First-principles data

LDA predicts that PdAg₄Zn₄ intermetallic (space group I4/mmm) has an electronic DOS in a window of about ±0.2 eV centered on the Fermi energy of 0.319 states/eV per atom.
B1WC predicts that SeO₂ (space group Pmc2₁) (at p = 2 GPa) has a computed smallest direct gap of 5.417 eV.
PBEsol+D3 gives Si₃Ge₅O₁₆ (space group P1) (at p = 1.5 GPa) a computed band gap E_g of 3.8 eV.
TPSS predicts that barium strontium calcium sulfide (BaSr₂CaS₄) (space group Cmmm) ((001) plane strained biaxially by -3%, remaining dimensions unchanged) (remark: doubtful) has an effective mass of electrons of 0.41 m_e.
r2SCAN+rVV10 gives strontium nickel oxide (SrNi₃O₄) (space group Cmmm) an electronic DOS in a window of about ±0.2 eV centered on the Fermi energy of 0.442 states/eV per atom, a spin polarization P close to the Fermi level of -99.21 % and a maximum spin magnetic moment on a single atom of 1.198 Bohr magnetons.
HSE06 predicts that HfZrPt₂AlBi (space group I-4) (uniaxial strain ε = +1% along [001]) has a computed band gap E_g of 1.2 eV.
HSE06 predicts that C₁₆Co₃CrNO₁₄ (space group P2₁/m) (at p = 6 GPa) has a computed band gap E_g of 2.9 eV.
PET-OMat-S (machine-learned potential) gives Hf3VFe8 (space group R3m) a lowest zone-center optical phonon frequency (negative if imaginary) of 75.06 cm^-1.
LDA predicts that Co4Au5 (space group I4/mmm) (no spin) (remark: doubtful: it includes the strain energy of another functional's geometry) has a ΔE vs. the FM-initialized calculation of 322.2 meV per Co atom.
PBEsol+D3(BJ) gives gold sulfide (AuS) (space group Fm-3m) a volume of 17 Å³ per atom.
rVV10 gives C₃₀H₃₆Br₂N₂O₄ (space group P-1) (at p = 1.5 GPa) (remark: doubtful: the cell isn't fully relaxed) an effective mass of electrons of 3.05 m_e.
As measured, Si3N4 (P63/m) has a highest zone-centre phonon of 1047 cm⁻¹ (Raman). PBEsol predicts that beta-Si₃N₄ (space group P6₃/m) (remark: without LO-TO splitting) has a highest phonon wavenumber at q = 0 (without LO–TO splitting) of 1040 cm^-1.
r2SCAN gives YScAlIn3Te6 (space group C2) (C2 order with 47% unlike pairs) a volume of 32 Å³ per atom.
PBEsol gives CoNiPt₂ intermetallic (space group Pmm2) a volume of 13 Å³ per atom.
MACE-MPA-0 (machine-learned potential) predicts that TaAu₅ intermetallic (space group Cmmm) (remark: doubtful: it relaxed to a cell whose proportions differ from the given one's by over 8%) has a volume of 18 Å³ per atom.
Measurements on C10H14O4Pt (P-1) find a = 5.724, b = 7.075, c = 7.942 Å (single crystal, 200 K, single-crystal X-ray diffraction, on the paper's own axes). r2SCAN+D3(BJ) predicts that C₁₀H₁₄O₄Pt (space group P-1) (at p = 2 GPa) (remark: doubtful: two programs disagree under rVV10) has a unit-cell parameter a of 5.410 angstrom and a b lattice parameter of 6.742 angstrom.
TPSS predicts that Pd₄Mg₃Al intermetallic (space group Im-3m) has an electronic DOS in a window of about ±0.4 eV centered on the Fermi energy of 0.373 states/eV per atom.
HSE12 gives Ga2TeSe2 (space group P1) a computed smallest direct gap of 2.318 eV.
PET-OMAD-S (machine-learned potential) gives indium aluminum sulfide (InAlS₂) (space group I4/mcm) (remark: doubtful: it includes the strain energy of another functional's geometry) a formation energy from the elements of -0.8 eV/atom.
LDA gives Co₂AgCu intermetallic (space group P4mm) a volume of 12 Å³ per atom.
r2SCAN predicts that indium gallium aluminum antimonide (InGa₂AlSb₄) (space group Fmm2) has an optical transition energy (median) of 3.350 eV and an E − E(I-4 ordering) of 2.101 meV per atom.
PBEsol gives Nb₃WMo₃ intermetallic (space group Fmm2) (uniaxial strain ε = -2.25% along [010]) a computed band gap E_g of 0.0 eV.
PET-OMat-S+D3(BJ) (machine-learned potential) gives C₆H₈Al₂O₄ (space group P-1) (uniaxial strain ε = +1% along [001]) a volume of 9 Å³ per atom.
HSE06 gives HgZnSSe (space group P2/m) an electronic DOS in a window of about ±0.2 eV centered on the Fermi energy of 0.202 states/eV per atom.